| crystal | space group | theory | V/N [Å3/atom] | observed |
|---|---|---|---|---|
| Cs2InBiBr6 | Fm-3m | PBE | 43 | - |
| MgAl4HfN6 | No. 8 | PBEsol | 11 | - |
| TiAl3O6 | R3 | MACE-MPA-0 (machine-learned potential) | 9 | - |
| ordered Ba0.75Sr0.25 | No. 225 | PBE | 61 | - |
| CsRbBi2F8 | No. 10 | PBEsol | 19 | - |
| HfWTe8 | No. 89 | PBEsol | 29 | - |
| Li2BiNbO6 | No. 12 | SevenNet-0 (machine-learned potential) | 13 | - |
| TiGeSi | No. 22 | PBE | 15 | - |
| wurtzite aluminum phosphide | - | PBEsol | 20 | - |
| HfSnW2O10 | No. 6 | PBEsol | 13 | - |
| ferroelectric lithium niobate | No. 161 | AM05 | 11 | volume 10.55 Å³/atom (diffraction) |
| HfZrO4 | P21/c | PBE | 13 | - |
| Hg2PBr | No. 160 | PBEsol | 29 | - |
| Rb2KAsCl5F | No. 107 | r2SCAN | 29 | - |
| ordered Sc0.8Al0.2N | No. 71 | PBEsol | 11 | - |
| PdPt3Ge2Si2 | Pm | PBEsol | 15 | - |